| Crystal | Space group | System | experiment | Functional | Remark | Result |
|---|---|---|---|---|---|---|
| RuV$_{2}$WO$_{10}$ | Pmn2$_{1}$ | +3% biaxial strain in the (001) plane | - | PBEsol | doubtful: the average over energy may be far from the value at the Fermi level itself, and can even change the other way | DOS within ~0.4 eV of E$_{F}$ 0.276 states/eV per atom |
| Sn$_{4}$S$_{2}$TeSe | Pm | +2.4% biaxial strain in the (001) plane | - | GW (G₀W₀@PBE) | - | calculated energy gap 1.09 eV |
| HfCoNiSi$_{2}$ | Cccm | - | - | PBE | - | DOS within ~0.4 eV of E$_{F}$ 0.585 states/eV per atom |
| ScInN$_{2}$ | P3m1 | -2% biaxial strain in the (0001) plane | - | PBE | - | cell volume per atom 15.1 Å3/atom |
| Ru$_{4}$GeP | P4mm | - | - | PET-OMat-S (machine-learned potential) | - | bulk modulus K 225 GPa |
| WCuAl$_{10}$ | R$\bar{3}$ | - | - | EAM (force field) | - | lowest ω$_{opt}$(Γ) (< 0 if imaginary) 56.29 cm⁻¹ |
| Co$_{2}$Ag | P$\bar{3}$m1 | - | - | PBE | - | cell volume per atom 13.3 Å3/atom |
| NaLiGa$_{8}$ | C2/m | - | - | LDA | - | DOS within ~0.2 eV of E$_{F}$ 0.208 states/eV per atom |
| rutile iridium(IV) oxide | - | +1.5% biaxial strain in the (001) plane, other dimensions held | - | PBEsol | - | mean nearest-neighbour distance 1.983 Å; minimum distance from Ir to its nearest neighbors 1.983 Å; distance from Ir to its farthest first-shell neighbor 2.008 Å |
| ZrS$_{2}$ (zirconium disulphide) | - | ultrathin sheet, -1.5% biaxial strain in its plane | - | PET-OMat-S+D3(BJ) (machine-learned potential) | without LO-TO splitting | highest Γ-point phonon frequency 373 cm⁻¹ |
| HfMoN$_{2}$ | P$\bar{3}$m1 | - | - | WC | - | DOS within ~0.2 eV of E$_{F}$ 0.264 states/eV per atom; average electron speed at the Fermi level 3.895 10⁵ m/s |
| SnGe$_{3}$ | P$\bar{3}$m1 | +4.5% biaxial strain in the (0001) plane | - | PBE | - | lowest ω$_{opt}$(Γ) (< 0 if imaginary) 36.59 cm⁻¹ |
| WTiS$_{2}$Se$_{2}$ | P$\bar{6}$m2 | on the lattice of WNbS2Se2 | - | PBE+D3(BJ) | - | mean nearest-neighbour distance 2.478 Å; avg. NN distance at the Ti site (6 neighbors) 2.522 Å |
| Y$_{2}$FeCo$_{3}$B$_{4}$ | C222 | +3.6% uniaxial strain along [001] | - | PBEsol | - | lattice parameter a 4.993 Å; lattice parameter b 9.094 Å; c-axis lattice parameter 5.197 Å; D$_{calc}$ 6.386 g/cm3; mean nearest-neighbour distance 2.160 Å; minimum distance from B to its nearest neighbors 1.977 Å |
| HfNI (hafnium nitride iodide) | - | ultrathin sheet | - | PBE | - | average two-dimensional elastic modulus E$_{2D}$ 145.4 N/m |
| R8 Si | R-3 | +2% biaxial strain in the (0001) plane, other dimensions held | unstrained Si (diamond, Fd-3m): highest zone-centre phonon = 15.56 THz, or 519 cm⁻¹ (Raman spectroscopy) | spline MEAM (force field) | doubtful: the cells may differ in a second way, such as a distortion that only some of them made, so their differences needn't come from the stated change; without LO-TO splitting | highest Γ-point phonon frequency 584 cm⁻¹ |
| CsPbBr$_{2}$Cl | P4/mmm | +1.6% biaxial strain in the (100) plane | unstrained CsPbBr2Cl (alloy, Pnma): band gap = 2.59 eV | PBEsol0 | - | calculated energy gap 3.24 eV |
| MgZnSSe | P3m1 | +2% biaxial strain in the (0001) plane | - | PBE | - | perpendicular strain ε$_{⊥}$ along the (0001) normal -1.397 % |
| PbZnS$_{2}$ | R$\bar{3}$m | at 2 GPa | - | PBE | - | change in cell volume -2.777 % |
| HfZr$_{2}$TiN$_{4}$ | Pmm2 | - | - | PET-MAD-S 1.6 (machine-learned potential) | - | heat of formation -1.91 eV atom⁻¹ |
| Ir$_{2}$PtNiSi$_{4}$ | Pm | - | - | PBE | - | DOS within ~0.2 eV of E$_{F}$ 0.242 states/eV per atom |
| NiTiCl$_{6}$ | R3 | -3% biaxial strain in the (0001) plane | - | revPBE | - | largest single-site spin moment (m$_{max}$) 1.409 μ_B |
| Hg$_{4}$Se$_{3}$S | P$\bar{4}$3m | on the lattice of Cd4Se3S | - | PBEsol0 | - | calculated energy gap 0.56 eV |
| PdCu$_{5}$ | C2/m | +0.8% biaxial strain in the (010) plane | - | MEAM (force field) | - | cell volume per atom 12.2 Å3/atom |
| rock-salt CaO | Fm-3m | - | volume = 13.95 Å³/atom (298 K, diffraction) | PBE | - | cell volume per atom 14.2 Å3/atom |
| TaIrCoAl | P4mm | - | - | PBEsol | - | cell volume per atom 13.5 Å3/atom |
| TiMo2C3 | P-6m2 | - | - | PBE | - | D$_{calc}$ 7.277 g/cm3; mean nearest-neighbour distance 2.178 Å; lattice parameter a 2.944 Å; c-axis lattice parameter 16.77 Å; avg. NN distance at the Ti site (6 neighbors) 2.212 Å |
| CuIn2SnO6 | P-6m2 | - | - | PBE | - | D$_{calc}$ 6.474 g/cm3; mean nearest-neighbour distance 2.039 Å; lattice parameter a 3.582 Å; c-axis lattice parameter 11.72 Å; avg. NN distance at the Cu site (5 neighbors) 2.016 Å |
| BaAl$_{4}$ | I4/mmm | +1.5% biaxial strain in the (001) plane | - | RPBE | - | DOS within ~0.2 eV of E$_{F}$ 0.280 states/eV per atom; ΔE vs. the undeformed cell 3.130 meV per atom; avg. in-plane stress (+ = tension) 1.307 GPa |
| TaNbTe$_{4}$ | P$\bar{6}$m2 | - | - | LDA | doubtful: it includes the strain energy of another functional's geometry | heat of formation -0.39 eV atom⁻¹ |
| ScAl$_{2}$B$_{3}$N$_{6}$ | Amm2 | on the lattice of GaAl2B3N6 | - | PBE+D3(BJ) | doubtful | directional harmonic mean hole mass ⟨1/m$_{h}$*⟩⁻¹ 1.637 m_e |
| Ti$_{2}$Ni$_{2}$GeSi | P2$_{1}$/m | -0.5% biaxial strain in the (010) plane | - | WC | doubtful: the average over energy may be far from the value at the Fermi level itself, and can even change the other way | DOS within ~0.4 eV of E$_{F}$ 0.555 states/eV per atom |